Simulation summary

r2SCAN+rVV10 gives GaB$_{5}$N$_{4}$P$_{2}$ (Amm2) (at a pressure of 1.5 GPa) a calculated min. direct gap of 0.718 eV. PBE+U predicts that Mg2VP2O9 (I4cm) has an atomic volume of 13.3 Å3/atom. When BaMnSb2 (I4/mmm) is measured, the ordered moment is 3.95 μB (for Mn, at 4 K, by neutron diffraction, on a single crystal). r2SCAN+rVV10 predicts that BaMnSb2 (I4/mmm) (at 1.5 GPa) has a largest local spin magnetic moment μ$_{spin}$ of 4.068 μB. GFN1-xTB (tight binding) gives TaSi$_{7}$C$_{8}$ (P3m1) a calculated band gap of 0.00 eV. RPBE predicts that elpasolite cesium lithium lanthanum chloride has an atomic volume of 33.5 Å3/atom. EAM (force field) predicts that Fe$_{2}$Co$_{5}$Ni (P4/mmm) has a bulk modulus B$_{0}$ of 162 GPa. revPBE gives MgSnAs$_{2}$ (P3m1) a bulk modulus B$_{0}$ of 40 GPa. MACE-MPA-0+D3(BJ) (machine-learned potential) predicts that ordered Hg$_{0.5}$Zn$_{0.5}$S (Cm) (+3% strain along [010], no Poisson relaxation) has a strain-induced change in total energy of 5.449 meV per atom and a uniaxial stress σ (positive in tension) of 2.525 GPa. GGA-PBEsol predicts that LaLuAl2O6 (I-42m) (+2.4% biaxial strain in the (100) plane) (remark: doubtful) has a strain-induced change in total energy of 15.25 meV per atom. r²SCAN predicts that a 2D form of WVS4 (biaxially strained in plane by +1.6%) has a lowest optical phonon frequency at Γ (imaginary shown as negative) of 149.0 cm^-1. GGA-PBEsol gives CaCdO2 (P4/mmm) a highest Γ-point phonon frequency of the simulation cell of 396.2 cm^-1. LDA gives ZrSn3C4 (P-43m) a direction-averaged hole mass m$_{h}$ (harmonic mean) of 0.709 mₑ. GGA-PBE predicts that a two-dimensional (2D) nanosheet of vanadia (uniaxially strained by -1.2% along a shortest lattice vector) has an a-axis lattice constant of 3.543 Å, a unit-cell parameter b of 11.41 Å, a nearest-neighbor distance averaged over all atoms of 1.697 Å, a distance between the outermost atomic planes of 4.430 Å, a minimum distance from O to its nearest neighbors of 1.578 Å and a maximum first-shell bond length around oxygen of 2.037 Å. PET-OMAD-S (machine-learned potential) gives Hf$_{4}$CN$_{3}$ (Cmmm) (ε$_{biax}$ = +3% in the (100) plane, all other strains zero) a strain-induced change in total energy of 36.52 meV per atom and an average in-plane stress (tensile positive) of 15.91 GPa. PBE+U predicts that KLiMn3O6 (C2) (at 12 GPa) has a largest local spin magnetic moment μ$_{spin}$ of 3.753 μB. GGA-PBE gives Dy$_{3}$Co$_{4}$Al$_{4}$ (I$\bar{4}$3m) an a-axis lattice constant of 7.290 Å. vdW-DF-cx gives SnSi$_{5}$Ge$_{6}$ (Cm) a calculated min. direct gap of 0.232 eV. SevenNet-l3i5 (machine-learned potential) gives CaPd$_{2}$ZrSn$_{2}$ (R3m) a formation energy per atom of -0.77 eV per atom. GGA-PBEsol predicts that HfZrGa6 (I4mm) has a formation energy per atom of -0.50 eV per atom. GFN1-xTB (tight binding) gives ordered GaP$_{0.75}$Sb$_{0.25}$ (Amm2) (same cell size and shape as In$_{4}$P$_{3}$Sb) a bulk modulus B$_{0}$ of 28 GPa. PET-OMAD-S+D3(BJ) (machine-learned potential) predicts that ordered In$_{0.5}$Ga$_{0.5}$S$_{0.5}$Se$_{0.5}$ (P$\bar{6}$m2) has a G$_{VRH}$ of 19.78 GPa, a Young's modulus (Voigt–Reuss–Hill average) of 50.61 GPa, an elastic stiffness c11 of 85.25 GPa, an elastic stiffness c12 of 30.45 GPa, an elastic stiffness c13 of 17.58 GPa and an elastic stiffness c33 of 54.33 GPa. GGA-PBE gives TaW$_{2}$ (Fmmm) (ε$_{biax}$ = +2.4% in the (001) plane, all other strains zero) an average DOS within approximately ±0.2 eV of the Fermi level of 0.498 states/eV per atom, an avg. Fermi velocity v$_{F}$ of 6.871 10⁵ m/s, a strain-induced change in total energy of 33.21 meV per atom and an average in-plane stress (tensile positive) of 12.43 GPa. SevenNet-l3i5+D3(BJ) (machine-learned potential) gives ordered InSe$_{0.5}$S$_{0.5}$ (P$\bar{6}$m2) ((0001) plane strained biaxially by +1.6%) a strain-induced change in total energy of 3.988 meV per atom and an average in-plane stress (tensile positive) of 1.390 GPa. In the lab, unstrained KF (Fm-3m) shows a band gap of 10.9 eV. GW (G₀W₀@LDA) predicts that KF (Fm-3m) (+0.8% biaxial strain in the (001) plane) has a calculated band gap of 10.10 eV.